Simulation summary

According to BLYP, wurtzite MgTe in P63mc has a volume per atom of 35.7 A^3/atom. Measurements on it find a volume of 33.00 Å³/atom (diffraction).